Computed values

1. Ga3BIn (Pm-3m): PBEsol V/N 17.7 Å³ per atom
2. rhombohedral Ga2ScAlN4 (R3m): PET-OMat-S (machine-learned potential) V/N 9.9 Å³ per atom
3. In2AsSb (P-4m2): PET-MAD-S 1.6 (machine-learned potential) V/N 31.6 Å³ per atom
4. rhombohedral MgHgS2 (R3m), -2.4% axial strain in the [11-20] direction: PET-MAD-S 1.6 (machine-learned potential) V/N 24.2 Å³ per atom
5. zinc-blende InP (F-43m): PET-MAD-S 1.6+D3(BJ) (machine-learned potential) V/N 25.4 Å³ per atom [experiment: volume = 25.27 Å³/atom (diffraction)]
6. tetragonal Ca2MnVO6 (P4/mmm): PBEsol V/N 10.5 Å³ per atom
7. trigonal Pb3Zn3STe5 (P3m1): PET-OMat-S+D3(BJ) (machine-learned potential) V/N 34.5 Å³ per atom
8. tetragonal Mn3IrN (P-4m2), -0.8% axial strain in the [100] direction: SevenNet-l3i5 (machine-learned potential) V/N 11.8 Å³ per atom [experiment: unstrained Mn3IrN (Pm-3m): volume = 11.98 Å³/atom (diffraction)]
9. K4AgAuBi2 (C2/m), +0.5% biaxial strain in the (100) plane: PBE V/N 36.8 Å³ per atom
10. cubic Mo6IrAu (Pm-3), biaxially strained by +3% in the (110) plane: PET-OMAD-S (machine-learned potential) V/N 15.7 Å³ per atom
11. trigonal ScAl3N4 (P3m1): PET-MAD-S 1.6 (machine-learned potential) V/N 11.4 Å³ per atom
12. tetragonal Ba2ZrTiO6 (P4mm): rigid-ion Morse (force field) V/N 13.9 Å³ per atom
13. trigonal CoNiCu (P3m1), biaxially strained by +1.5% in the (10-10) plane: EAM (force field) V/N 11.5 Å³ per atom
14. cubic SnTiO4 (F-43m): PBE V/N 27.2 Å³ per atom
15. monoclinic Si5GeN8 (Pm): SevenNet-l3i5 (machine-learned potential) V/N 10.9 Å³ per atom
16. hexagonal Pt2Si (P63/mmc), 12 GPa: PET-OMat-S (machine-learned potential) V/N 14.3 Å³ per atom [experiment: Pt2Si (I4/mmm) at ambient pressure: volume = 15.49 Å³/atom (diffraction)]
17. cubic CsBi2 (Fd-3m): PBE+D3 V/N 39.3 Å³ per atom
18. rhombohedral Hf5SiN8 (R-3m): PET-MAD-S 1.6 (machine-learned potential) V/N 12.3 Å³ per atom
19. trigonal GaAl2P3 (P3m1), biaxially strained by -1% in the (11-20) plane: GFN1-xTB (tight binding) V/N 21.5 Å³ per atom
20. Mg2Zn3O5 (Imm2): MACE-MPA-0 (machine-learned potential) V/N 12.3 Å³ per atom
21. cubic Sr2CrReO6 (Fm-3m), biaxially strained by -1.2% in the (111) plane: SevenNet-0 (machine-learned potential) V/N 12.3 Å³ per atom
22. monoclinic CoNi3Si4 (Pm): GFN1-xTB (tight binding) V/N 13.3 Å³ per atom
23. tetragonal AgInSe2 (P4/nmm), biaxially strained by -3% in the (001) plane: PET-OMAD-S (machine-learned potential) V/N 21.8 Å³ per atom [experiment: unstrained AgInSe2 (I-42d): volume = 27.00 Å³/atom (diffraction)]
24. orthorhombic Fe7Ni (Cmmm): PBE V/N 11.4 Å³ per atom